Cr2La2BaO7 (space group I4/mmm)
functional: HSE06
calculated Eg^dir: 3.73 eV

RuHgKCl6 (space group P312)
functional: HSE06
calculated Eg^dir: 1.86 eV

C32H26O6 (space group P-1)
functional: HSE06
calculated Eg^dir: 3.01 eV
bandgap calculated with spin–orbit coupling (SOC): 2.99 eV

NpCu2Tl2S4 (space group C2/m)
functional: HSE06
calculated Eg^dir: 1.77 eV

KLuTe2 (space group R-3m)
functional: HSE06
calculated Eg^dir: 3.14 eV
bandgap calculated with spin–orbit coupling (SOC): 1.65 eV
calculated lowest direct energy gap with spin–orbit effects: 2.75 eV

Bi4Ni3Zr3 (space group I-43d)
functional: HSE06
calculated Eg^dir: 0.86 eV
bandgap calculated with spin–orbit coupling (SOC): 0.47 eV
calculated lowest direct energy gap with spin–orbit effects: 0.69 eV

DyLiRb2Br6 (space group Fm-3m)
functional: HSE06
remark: 4f levels left out
calculated Eg^dir: 5.37 eV

RbHC4O4Cl6 (space group C2/c)
functional: HSE06
calculated Eg^dir: 5.95 eV
bandgap calculated with spin–orbit coupling (SOC): 5.90 eV

V3BaO8 (space group P21/m)
functional: HSE06
calculated Eg^dir: 3.07 eV

KHf2(AsO4)3 (space group R-3c)
functional: HSE06
calculated Eg^dir: 6.28 eV
bandgap calculated with spin–orbit coupling (SOC): 6.28 eV
calculated lowest direct energy gap with spin–orbit effects: 6.28 eV

Rb2MnVF6 (space group Fm-3m)
functional: HSE06
calculated Eg^dir: 3.91 eV

HgMnS2 (space group R-3m)
functional: HSE06
calculated Eg^dir: 0.76 eV
bandgap calculated with spin–orbit coupling (SOC): 0.14 eV

CoFeCl4 (space group P-42c)
functional: HSE06
calculated Eg^dir: 3.64 eV

MoVGa2O6 (space group C2/c)
functional: HSE06
calculated Eg^dir: 2.31 eV

PuLiCs2Br6 (space group P-3m1)
functional: r²SCAN+U
calculated Eg^dir: 1.89 eV
bandgap calculated with spin–orbit coupling (SOC): 1.75 eV

Pb2OsO6 (space group P21/c)
functional: HSE06
calculated Eg^dir: 0.17 eV
bandgap calculated with spin–orbit coupling (SOC): 0.00 eV

Rb6I2BrCl3 (space group C2/m)
functional: HSE06
calculated Eg^dir: 4.93 eV
bandgap calculated with spin–orbit coupling (SOC): 4.67 eV
calculated lowest direct energy gap with spin–orbit effects: 4.67 eV

Tc2PdTlO8 (space group P-1)
functional: HSE06
calculated Eg^dir: 1.36 eV

K5CuAs2 (space group P63/mmc)
functional: HSE06
calculated Eg^dir: 1.05 eV
bandgap calculated with spin–orbit coupling (SOC): 1.00 eV

Ga2BaPo4 (space group I422)
functional: HSE06
calculated Eg^dir: 1.03 eV
bandgap calculated with spin–orbit coupling (SOC): 0.00 eV

C14H10N2NiO4S4 (space group P-1)
functional: r²SCAN+rVV10
calculated Eg^dir: 0.66 eV

Np2ScRb3S6 (space group C2/m)
functional: HSE06
calculated Eg^dir: 1.66 eV

Sr2GeSe2S2 (space group Ama2)
functional: HSE06
calculated Eg^dir: 3.21 eV
bandgap calculated with spin–orbit coupling (SOC): 3.13 eV

Ti3O5 (trititanium pentoxide) (space group C2/m)
functional: HSE06
calculated Eg^dir: 1.34 eV
measured: band gap = 0.3 eV (single crystal, 295 K, onset of optical conductivity from polarized reflectivity)